Simulation summary

Crystal & Symmetry & Case & Theory & Result & observed \\
\hline
wurtzite beryllium oxide & - & at 5 GPa & DFT-PBEsol & cell parameter a 2.675 Å; unit-cell parameter c 4.344 Å; ρ$_{calc}$ 3.085 g/cm³; nearest-neighbor distance averaged over all atoms 1.633 Å; shortest Be–neighbor distance in the first coordination shell 1.633 Å; longest Be bond length in the first coordination shell 1.641 Å & BeO (P63mc) at ambient pressure: density = 3.025 g/cm³ (given as specific gravity); BeO (hP4, P63mc) at ambient pressure: a = 2.7 Å \\
AlB2-type titanium diboride & - & under biaxial strain of -4.5% in the (0001) plane & DFT-PBEsol & cell parameter a 2.882 Å; unit-cell parameter c 3.255 Å; ρ$_{calc}$ 4.930 g/cm³; nearest-neighbor distance averaged over all atoms 1.885 Å; shortest B–neighbor distance in the first coordination shell 1.664 Å; longest B bond length in the first coordination shell 1.664 Å & unstrained TiB2 (hexagonal, P6/mmm): a = 3, c = 3.2 Å, density = 4.52 g/cm³ (theoretical density) \\
LiZnN & F-43m & at 10 GPa & DFT-PBEsol & cell parameter a 4.742 Å; ρ$_{calc}$ 5.377 g/cm³; nearest-neighbor distance averaged over all atoms 2.053 Å; shortest Li–neighbor distance in the first coordination shell 2.053 Å; longest Li bond length in the first coordination shell 2.053 Å; volume change -6.332 % & LiZnN (antifluorite type, F-43m) at ambient pressure: density = 4.61 g/cm³; LiZnN (C1 type, F-43m) at ambient pressure: a = 4.89 Å (ordered) \\
bcc sodium & - & at 4 GPa & DFT-PBEsol & cell parameter a 3.781 Å; ρ$_{calc}$ 1.413 g/cm³; nearest-neighbor distance averaged over all atoms 3.274 Å; shortest Na–neighbor distance in the first coordination shell 3.274 Å; longest Na bond length in the first coordination shell 3.274 Å; volume change -25.53 % & Na (bcc, Im-3m) at ambient pressure: density = 0.97 g/cm³; Na (cI2, Im-3m) at ambient pressure: a = 4.291 Å \\
Au2S & Pn-3m & at 4 GPa & DFT (r2SCAN) & cell parameter a 5.197 Å; ρ$_{calc}$ 10.08 g/cm³; nearest-neighbor distance averaged over all atoms 2.251 Å; shortest S–neighbor distance in the first coordination shell 2.251 Å; longest S bond length in the first coordination shell 2.251 Å; volume change -4.405 % & Au2S (Pn-3m) at ambient pressure: a = 5.021 Å (diffraction); Au2S (cubic, Pn-3m) at ambient pressure: density = 11 g/cm³ (298 K) \\
cubic perovskite cesium cadmium chloride & - & - & DFT (r2SCAN) & cell parameter a 5.260 Å; ρ$_{calc}$ 4.014 g/cm³; nearest-neighbor distance averaged over all atoms 2.848 Å; shortest Cl–neighbor distance in the first coordination shell 2.630 Å; longest Cl bond length in the first coordination shell 2.630 Å & a = 5.2 Å (diffraction); CsCdCl3 (P63/mmc): density = 3.96 g/cm³ (single crystal, measured density) \\
NaLi2Sb & Fm-3m & at 2.5 GPa & DFT-PBEsol & cell parameter a 6.620 Å; ρ$_{calc}$ 3.631 g/cm³; nearest-neighbor distance averaged over all atoms 2.867 Å; shortest Sb–neighbor distance in the first coordination shell 2.867 Å; longest Sb bond length in the first coordination shell 2.867 Å; volume change -6.773 % & - \\
ZnO (zinc oxide) & - & under biaxial strain of +2% in the (0001) plane & DFT-PBEsol & cell parameter a 3.296 Å; unit-cell parameter c 5.104 Å; ρ$_{calc}$ 5.628 g/cm³; nearest-neighbor distance averaged over all atoms 1.984 Å; shortest Zn–neighbor distance in the first coordination shell 1.984 Å; longest Zn bond length in the first coordination shell 1.990 Å & unstrained ZnO (P63mc): density = 5.6 g/cm³ (pigment); unstrained ZnO (wurtzite, P63mc): a = 3.25, c = 5.206 Å (powder, biosynthesised at pH 12, crystallite size about 15 nm, X-ray diffraction) \\
cubic K$_{2}$S (potassium sulfide) & Fm-3m & +2% [111] uniaxial strain & DFT-PBEsol & cell parameter a 7.364 Å; ρ$_{calc}$ 1.835 g/cm³; nearest-neighbor distance averaged over all atoms 3.176 Å; shortest K–neighbor distance in the first coordination shell 3.176 Å; longest K bond length in the first coordination shell 3.227 Å; avg. transverse strain ε$_{T}$ -0.596 % & unstrained K2S (C1 (antifluorite), Fm-3m): density = 1.805 g/cm³; unstrained K2S (fluorite, Fm-3m): a = 7.39 Å (X-ray diffraction) \\
rhombohedral AlBAs$_{2}$ & R3m & at 5 GPa & DFT-PBEsol & cell parameter a 3.608 Å; unit-cell parameter c 18.39 Å; ρ$_{calc}$ 4.508 g/cm³; nearest-neighbor distance averaged over all atoms 2.149 Å; shortest B–neighbor distance in the first coordination shell 2.047 Å; longest B bond length in the first coordination shell 2.175 Å & - \\
A15 Mo$_{3}$Al & - & - & DFT-PBEsol & cell parameter a 4.920 Å; ρ$_{calc}$ 8.777 g/cm³; nearest-neighbor distance averaged over all atoms 2.533 Å; shortest Mo–neighbor distance in the first coordination shell 2.460 Å; longest Mo bond length in the first coordination shell 3.013 Å & a = 4.95 Å (A15), density = 8.619 g/cm³ (X-ray) \\
calcite calcium carbonate & - & under biaxial strain of -0.8% in the (0001) plane & DFT-PBEsol & cell parameter a 4.967 Å; unit-cell parameter c 17.04 Å; ρ$_{calc}$ 2.738 g/cm³; nearest-neighbor distance averaged over all atoms 1.504 Å; shortest O–neighbor distance in the first coordination shell 1.294 Å; longest O bond length in the first coordination shell 1.294 Å & unstrained CaCO3 (R-3c): density = 2.7 g/cm³ (298 K); unstrained CaCO3 (calcite, R-3c): a = 4.989, c = 17.062 Å (299 K, X-ray powder diffraction) \\